According to DFT-r2SCAN, trigonal LiYbAg₂Sb₂ (P-3m1) (+3% (0001) biaxial strain) (remark: doubtful) has an energy relative to the unstrained cell of 13.68 meV/atom. According to GAM, monoclinic HfPtS₄ (C2/m) has an electron effective mass of 0.42 m_e. At the DFT-PBEsol level, MoPO4 (Cmcm) (at 15 GPa) (remark: not the ground state) shows an elastic Debye temperature of 550.0 K. At the r2SCAN+rVV10 level, orthorhombic CH₃GeNO (Pnma) shows a formation energy of -0.22 eV/atom. According to DFT-r2SCAN, rhombohedral LaCuPO (R-3m) has a volume of 17.5 Å³/atom. According to DFT-HSE06, ramsdellite TiO2 (Pnma) (-1% biaxial strain in the (100) plane) has a lattice constant a of 9.507 Å, a lattice constant b of 2.924 Å, a lattice constant c of 4.844 Å, a density of 3.939 g/cm³, a mean distance to the nearest neighbour of 1.883 Å and a shortest distance from O to its first shell of neighbours of 1.878 Å. In the lab, TiO2 (Pnma) shows a = 9.459, b = 2.958, c = 4.902 Å (diffraction, on the paper's own axes). In the lab, unstrained TiO2 (TiO2-R (ramsdellite), Pnma) shows a density of 3.87 g/cm³. At the BEEF-vdW level, Hf2SSeTe2 (Pmm2) shows a formation energy of -0.94 eV/atom. At the mTASK level, Lu2SSe2 (Immm) shows a computed band gap of 2.34 eV.